## Zr$_4$GeO$_{10}$ (space group Immm)
rigid-ion Morse (force field) results
volume: 10.6 Å³ per atom

## WMoN$_2$ (space group Pnnm)
PET-OMat-S (machine-learned potential) results
lowest optical phonon at the zone centre (negative if imaginary): -79.98 cm⁻¹

## VB (space group Fm$\bar{3}$m)
SevenNet-0 (machine-learned potential) results
bulk modulus: 247 GPa

## Zn$_4$InScO$_7$ (space group P6$_3$/mmc), +2% biaxial strain in the (0001) plane
DFT-PBE results
volume: 13.2 Å³ per atom

## β-Si3N4 (space group P63/m), started as P63/m
PBE+D3(BJ) results
remark: doubtful: it includes the strain energy of another functional's geometry
formation energy: -1.27 eV per atom
experimental value: formation enthalpy = -828 kJ/mol, or -1.226 eV/atom (powder, 298.15 K, fluorine combustion calorimetry)

## SnPSe$_3$ (space group P2$_1$/c)
HSE06@PBE results
theoretical band gap: 1.91 eV
experimental value: band gap = 1.73 eV (single crystal)

## Si$_6$GeC$_5$ (space group P31m)
DFT-r2SCAN results
hole mass (harmonic mean over directions): 0.523 m_e

## Ruddlesden-Popper Sr3Fe2O6 (space group I4/mmm), +2.4% biaxial strain in the (110) plane, other dimensions held
PET-OMat-S (machine-learned potential) results
energy relative to the unstrained cell: 12.71 meV/atom
mean in-plane stress, positive in tension: 5.546 GPa

## HfMoZrTiO8 (space group P2)
DFT-PBEsol results
volume: 13.0 Å³ per atom

## CoFe$_3$B$_4$ (space group Pm), -3.6% biaxial strain in the (010) plane
MACE-MPA-0 (machine-learned potential) results
energy relative to the unstrained cell: 23.37 meV/atom
mean in-plane stress, positive in tension: -14.70 GPa

## Hf3ZrO8 (space group P-4m2), at 6 GPa
DFT-PBEsol results
hole mass (harmonic mean over directions): 1.112 m_e

## BeZnSnGeP4 (space group I-4), +2.25% shear strain between [001] and [110]
HSE06@PBE results
theoretical smallest direct gap: 1.820 eV

## HfSiO$_4$ (space group P2$_1$)
revPBE results
remark: doubtful: it includes the strain energy of another functional's geometry
formation energy: -2.81 eV per atom
experimental value: HfSiO4 (I41/amd): formation enthalpy = -2050 kJ/mol, or -3.542 eV/atom (powder, 298 K, drop solution calorimetry)

## BaPbZr$_2$O$_6$ (space group Pmm2)
DFT-PBE results
remark: doubtful: it includes the strain energy of another functional's geometry
formation energy: -2.97 eV per atom

## GaAs (space group Pa-3), on the lattice of InAs
DFT-PBEsol results
shear modulus (Hill average): 27.19 GPa
Young's modulus (Hill average): 56.26 GPa
elastic constant C11: 56.59 GPa
elastic constant C12: 1.93 GPa
elastic constant C44: 27.09 GPa
longitudinal speed of sound in a polycrystal: 3.468 km/s
experimental value: unstrained GaAs (F-43m): Young's modulus = 119 GPa (single crystal), longitudinal speed of sound = 5.12 km/s; unstrained GaAs (phase not stated): shear modulus = 46.6 GPa (isotropic average)

## PtCoNiPdSi$_8$ (space group R3m)
DFT-PBE results
volume: 14.7 Å³ per atom

## Cd$_4$S$_3$Te (space group P3m1), -1.2% biaxial strain in the (0001) plane
Stillinger-Weber (force field) results
remark: without LO-TO splitting
highest zone-center phonon: 374 cm⁻¹

## h-BN, +2% biaxial strain in the (0001) plane, other dimensions held
HSE06@PBE results
theoretical band gap: 4.62 eV
experimental value: unstrained BN (hexagonal, P63/mmc): band gap = 6.4 eV (approximate)

## RuCoSnAl (space group P4mm), -2% biaxial strain in the (001) plane
CHGNet 0.3.0 (machine-learned potential) results
energy relative to the unstrained cell: 5.007 meV/atom
mean in-plane stress, positive in tension: -2.845 GPa

## TiGe (space group F$\bar{4}$3m)
LAK results
volume: 26.3 Å³ per atom

## HfNi$_2$Si$_2$ (space group I4/mmm), +2% biaxial strain in the (100) plane
RPBE results
density of states within about 0.2 eV of the Fermi level: 0.554 states/eV per atom

## CuPt-ordered InGaSb$_2$
PET-OMat-S (machine-learned potential) results
remark: without LO-TO splitting
highest zone-center phonon: 193 cm⁻¹

## HfC (space group P6$_3$mc)
PW91 results
volume: 14.9 Å³ per atom

## Fe$_3$GaC (space group Pm$\bar{3}$m), spins ferromagnetic
DFT-r2SCAN results
density of states within about 0.4 eV of the Fermi level: 0.746 states/eV per atom
spin polarisation near the Fermi level: -50.76 %
largest spin moment on one atom: 2.025 μB

## Sc$_2$In$_3$AlN$_6$ (space group Fmmm), +2.25% shear strain between [010] and [001]
DFT-r2SCAN results
remark: doubtful: the k-points may have missed a band edge, or a crossing of bands
theoretical band gap: 1.31 eV

## Ti$_7$NiSi$_8$ (space group Cm), at 12 GPa
DFT-PBE results
lattice constant a: 9.727 Å
lattice constant b: 7.099 Å
lattice constant c: 6.338 Å
density: 4.693 g/cm³
mean distance to the nearest neighbour: 2.415 Å
shortest distance from Si to its first shell of neighbours: 2.340 Å

## VSnPtSe$_6$ (space group P3m1), +2% biaxial strain in the (0001) plane, other dimensions held
DFT-r2SCAN results
density of states within about 0.2 eV of the Fermi level: 0.379 states/eV per atom
spin polarisation near the Fermi level: 75.97 %
largest spin moment on one atom: 1.749 μB

## VTaAs2Br2, sheet
DFT (LDA) results
magnetic moment: 0.00 μB per atom

## HfWO5 (space group Pm), +2% biaxial strain in the (100) plane
PET-OMat-S (machine-learned potential) results
energy relative to the unstrained cell: 8.100 meV/atom
mean in-plane stress, positive in tension: 4.254 GPa

## Hf$_2$N$_2$O (space group Cmc2$_1$)
DFT-PBEsol results
remark: doubtful
density: 6.761 g/cm³
mean distance to the nearest neighbour: 1.966 Å
lattice constant b: 6.263 Å
lattice constant c: 5.793 Å
mean distance from the Hf site to its 4 nearest neighbours: 2.007 Å

## LiYCu$_4$ (space group F$\bar{4}$3m), -1.5% uniaxial strain along [110]
DFT (LDA) results
volume: 13.9 Å³ per atom

## Al4As3Sb (space group R3m), +1.2% biaxial strain in the (10-10) plane
PET-OMAD-S+D3(BJ) (machine-learned potential) results
volume: 24.0 Å³ per atom